r2SCAN gives the dilute limit of Cu doping in Ti₃ZrN₄ (space group Pm3̄m, no. 221) a heat of solution of Cu of 1.21 eV, a heat of solution of Cu at saturation of 1.21 eV, a change of volume by one atom of Cu of 0.8 Å³ and an excess of the heat at saturation over that from the element of 0.00 eV.
r2SCAN+rVV10 gives the (100) surface of CrNiTe₄ (space group C2/m, no. 12) a surface energy of 0.24 J/m².
r2SCAN gives ZnGa2GeN4 (space group I-4) a density of 6.11 g/cm³, an energy above competing phases of 18 meV/atom and a cohesive energy of 4.25 eV/atom.
r2SCAN predicts that Ir₁₂Ta₃As₂ (space group C222, no. 21) has a density of 19.31 g/cm³, an energy above competing phases of 107 meV/atom, a cohesive energy of 7.29 eV/atom and a states at Fermi level of 0.43 per eV per atom.
r2SCAN+rVV10 gives TaTe (space group P4/nmm) an energy of formation of -0.14 eV per atom.
the RPA on the volume (on r2SCAN's orbitals) gives tetragonal lead titanium oxide (space group P4mm, no. 99) a volume by the RPA of 12.91 Å³ per atom. Measurements on it find a volume of 12.63 Å³/atom (diffraction).
r2SCAN+rVV10 gives Hf₃KN₄ (space group R3̄m, no. 166) a bulk modulus of 170 GPa.
DD-r2SCANH gives Dy2O3 (space group Pnma) (remark: 4f levels left out) an excess of the least direct gap over the band gap by DD-r2SCANH of 0.00 eV.
r2SCAN+rVV10 predicts that Mg₄CuO₅ (space group I4/m, no. 87) has a bulk modulus of 173 GPa.
r2SCAN predicts that ZnMo2O4 (space group C2/c) has a bulk modulus of 190 GPa.
r2SCAN+rVV10 predicts that Cs₂TeF₆ (space group Fm3̄m, no. 225) has a bulk modulus of 17 GPa.
r2SCAN predicts that the (11-20) surface of AgHF2 (space group P-6m2) has a surface energy of 0.27 J/m².
r2SCAN, from the Fermi surface predicts that Cu₃NiW₂Hf₃ (space group I4mm, no. 107) has a mean plasma frequency of 3.88 eV.
derived from HSE06, and from a hydrogen-like model (on r2SCAN's band mass), and from the study of a defect (r2SCAN, against HSE06's band edges) predicts that Hᵢ in AlInO₃ (space group Pnma, no. 62) has a formation energy of H⁺ at hydrogen's donor level of 2.68 eV.
r2SCAN gives ScLuCl₆ (space group R3̄, no. 148) an energy of formation of -2.46 eV per atom.
r2SCAN+U gives 2H-barium nickelate a mean surface energy of the equilibrium shape of 0.89 J/m², a share of the equilibrium shape on its main form of face of 70 %, a flatness of the equilibrium shape of 1, an elongation of the equilibrium shape of 2.43, a sphericity of the equilibrium shape of 0.85 and a formation energy of a 5 nm particle of -1.771 eV per atom.
r2SCAN predicts that WZr₁₅O₉N₁₆ (space group R3, no. 146) has a shear modulus of 99 GPa and a Young's modulus of 256 GPa.
PET-OMAD, anharmonic (SCPH), on a structure that the potential relaxed and DFT didn't gives Be₇Zn₂₄SiTe₃₂ (space group P4̄3m, no. 215) (temperature: 300) a lowest static frequency in the superlattice at 300 K by SCPH in a learned potential of 30 cm⁻¹, a static frequency of the softest mode that doubles the cell at 300 K by SCPH in a learned potential of 30 cm⁻¹, an anharmonicity σ, with zero-point motion, at 300 K by SCPH in a learned potential of 0.25, a vibrational free energy at 300 K by SCPH in a learned potential of -35.3 meV per atom, a temperature from which it is stable by SCPH in a learned potential of 0.0 K and an anharmonicity σ, without zero-point motion, at 300 K by SCPH in a learned potential of 0.24.
r2SCAN+rVV10 gives Ga₃AsS₃ (space group Cm, no. 8) a net moment of 0.00 μB per atom.
PBEsol gives the (311) surface of SrSc₂O₄ (strontium scandate) (space group Fd3̄m, no. 227) a surface energy of 1.02 J/m².
PET-MAD corrected by r2SCAN, by classical dynamics predicts that NaCu4S3 (space group R-3m) (element: Cu, temperature: 600, vacancies: 0) has a log tracer diffusion coefficient of Cu (or its upper limit) at 600 K in the perfect crystal of -7.46 log₁₀ of cm²/s and an activation energy of Cu's diffusion in the perfect crystal, in dynamics under a potential corrected by DFT of 0.72 eV.
r2SCAN predicts that the (310) surface of Lu2Ir3Al9 (space group Cmcm) has a surface energy of 1.72 J/m².
the study of a defect (r2SCAN, against HSE06's band edges) predicts that Hᵢ in weberite-type TaY₃O₇ (space group C222₁, no. 20) has a defect's formation energy in mid-gap, under the growth that favours it of 0.69 eV.
r2SCAN+rVV10 gives Sn₃ZnMoBa₁₂P₁₁ (space group P1, no. 1) a net moment of 0.00 μB per atom.